First-principles data

compound	space group	system	theory	remark	result	experimental value
Mg$_2$PdAl	P4/mmm	uniaxially strained by -1.2% along [100]	DFT (LDA)	-	average DOS within approximately ±0.2 eV of the Fermi level 0.349 states/eV per atom; ⟨v$_F$⟩ 9.056 10⁵ m/s; strain energy per atom 0.441 meV atom⁻¹; σ (uniaxial, tension positive) -0.484 GPa	-
Y$_6$FeSb$_2$	P$\bar{6}$2m	-	HSE12	-	magnetic moment 0.1 μB/atom	-
Zn$_5$S$_4$Te	I$\bar{4}$	-	Stillinger-Weber (force field)	-	bulk modulus B$_0$ 78 GPa	-
SbGaO$_2$Se	P4mm	-	DFT-r2SCAN	-	cell volume per atom 16 A^3/atom	-
YSn$_3$	I4/mmm	-	optB88-vdW	doubtful: it includes the strain energy of another functional's geometry	formation energy per atom -0.3 eV/atom	YSn3 (Pm-3m): formation enthalpy = -209.2 kJ/mol (calorimetry)
ScMnGe	Pnma	-	AM05	not the ground state	average DOS within approximately ±0.4 eV of the Fermi level 0.927 states/eV per atom; spin polarisation in the vicinity of the Fermi level -21.41 %; largest atomic spin magnetic moment 2.206 Bohr magnetons; ΔE (vs. P$\bar{6}$2m phase) 31.80 meV atom⁻¹	-
Hf$_2$MoSnTe$_6$S$_2$	P2/m	-	r2SCAN+rVV10	-	magnetic moment 0.2 μB/atom	-
CaN6	Fddd	-3.6% biaxial strain in the (100) plane, other dimensions held	DFT-HSE06	-	calculated lowest direct bandgap 4.689 eV; strain energy per atom 13.90 meV atom⁻¹; avg. in-plane stress (+ = tension) -4.472 GPa	-
GdMnRuGe$_2$	I$\bar{4}$m2	(001) biaxial strain, ε$_∥$ = +3%, ε$_⊥$ = 0	DFT-PBEsol	-	mean nearest-neighbour distance 2.610 Å; shortest Gd–neighbor distance in the first coordination shell 3.195 Å; longest center-to-vertex distance in the Gd coordination polyhedron 3.355 Å	-
AgCuZnGeTe$_4$	I$\bar{4}$	under biaxial strain of -1% in the (001) plane	SOGGA	-	average DOS within approximately ±0.2 eV of the Fermi level 0.106 states/eV per atom; strain energy per atom 0.971 meV atom⁻¹; avg. in-plane stress (+ = tension) -0.556 GPa	-
TiZrCoSi2	C2/m	-	DFT-PBEsol	-	cell volume per atom 15 A^3/atom	-
tetragonal scheelite BiVO$_4$	-	uniaxially strained by -3% along [001]	DFT-r2SCAN	-	cell volume per atom 13 A^3/atom	unstrained BiVO4 (Pbcn): volume = 13.51 Å³/atom (diffraction)
YGe2	I41/amd	-2% biaxial strain in the (001) plane	DFT-r2SCAN	-	unit-cell parameter a 3.889 Å; c-axis lattice parameter 16.73 Å; ρ$_{calc}$ 6.147 g cm⁻³; mean nearest-neighbour distance 2.676 Å; shortest Ge–neighbor distance in the first coordination shell 2.491 Å; longest center-to-vertex distance in the Ge coordination polyhedron 2.625 Å	unstrained YGe2 (ThSi2 type, I41/amd): a = 4.064, c = 13.669 Å (powder X-ray diffraction)
NbFeIrNi	Pmmm	under biaxial strain of -1.5% in the (001) plane	DFT-PBEsol	-	average DOS within approximately ±0.2 eV of the Fermi level 0.657 states/eV per atom; ⟨v$_F$⟩ 3.490 10⁵ m/s; spin polarisation in the vicinity of the Fermi level -36.09 %; largest atomic spin magnetic moment 1.603 Bohr magnetons; atomic orbital magnetic moment (most magnetic element) 0.068 Bohr magnetons; strain energy per atom 7.377 meV atom⁻¹	-
Pb$_2$STe	Amm2	-	DFT-HSE06	-	calculated lowest direct bandgap 1.076 eV	-
Cu$_2$CrSiSe$_4$	Pmn2$_1$	under biaxial strain of +3.6% in the (100) plane	vdW-DF2	-	average DOS within approximately ±0.4 eV of the Fermi level 0.400 states/eV per atom; spin polarisation in the vicinity of the Fermi level 96.50 %; largest atomic spin magnetic moment 3.605 Bohr magnetons	-
CaHOBr	P63mc	-	HSE12	-	electron band mass 0.35 m₀	-
Ca$_2$Si$_3$O$_8$	C2/m	-	DD-RSH-CAM	-	calculated E$_g$ 8.3 eV	-
Ni$_3$In$_2$Bi	P6/mmm	under biaxial strain of +2.25% in the (0001) plane	DFT-r2SCAN	-	average DOS within approximately ±0.2 eV of the Fermi level 0.704 states/eV per atom; strain energy per atom 11.18 meV atom⁻¹; avg. in-plane stress (+ = tension) 4.345 GPa	-
Hf$_3$Zr$_3$NiSb$_2$	P$\bar{6}$2m	-	DFT (LDA)	-	average DOS within approximately ±0.2 eV of the Fermi level 0.731 states/eV per atom	-
Zr$_2$PtNiSi$_4$	Pm	under biaxial strain of +1.5% in the (100) plane	PET-OMat-S (machine-learned potential)	-	strain energy per atom 3.364 meV atom⁻¹; avg. in-plane stress (+ = tension) 2.199 GPa	-
Zr3TiO8	I-42m	+1.6% biaxial strain in the (001) plane, other dimensions held	PET-MAD-S 1.6 (machine-learned potential)	-	strain energy per atom 9.671 meV atom⁻¹; avg. in-plane stress (+ = tension) 8.449 GPa	-
MoFe$_7$	P$\bar{6}$m2	-	DFT-r2SCAN	doubtful: it relaxed to a cell whose proportions differ from the given one's by over 8%	formation energy per atom 0.3 eV/atom	-
HfTiNi$_2$Ge$_4$	P4mm	-	DFT-HSE06	-	formation energy per atom -0.5 eV/atom	-
Hf2CoNiSi2Ge2	P1	P1 order with 38% unlike pairs	optPBE-vdW	doubtful: it includes the strain energy of another functional's geometry	formation energy per atom -0.4 eV/atom	-
PtSn4-type IrSn$_4$	-	uniaxially strained by -2% along [001]	DFT-PBEsol	-	σ (uniaxial, tension positive) -2.568 GPa	-
InSbO$_2$	R$\bar{3}$m	-	MS0	-	cell volume per atom 16 A^3/atom	-
CoRhAl	P3m1	-	DFT-r2SCAN	doubtful	bulk modulus B$_0$ 159 GPa	-
Sn$_3$Si$_5$C$_8$	P3m1	-	r2SCAN+rVV10	-	unit-cell parameter a 2.997 Å; c-axis lattice parameter 26.94 Å; ρ$_{calc}$ 4.694 g cm⁻³; mean nearest-neighbour distance 1.886 Å; shortest Si–neighbor distance in the first coordination shell 1.814 Å; longest center-to-vertex distance in the Si coordination polyhedron 1.905 Å	-
GaBAs$_2$	P$\bar{4}$m2	-	PBEsol+D3(BJ)	-	formation energy per atom 0.0 eV/atom	-
V7Ge	Pm-3	-	DFT-r2SCAN	-	ν (Hill average) 0.294; longitudinal wave speed c$_L$ in a polycrystal 6.882 km/s; transverse acoustic velocity v$_T$ in polycrystalline form 3.716 km/s; Debye temperature from elastic wave velocities 521.0 K	-
Ti$_6$RuTeSe	P$\bar{6}$	-	PET-OMat-S (machine-learned potential)	-	cell volume per atom 17 A^3/atom	-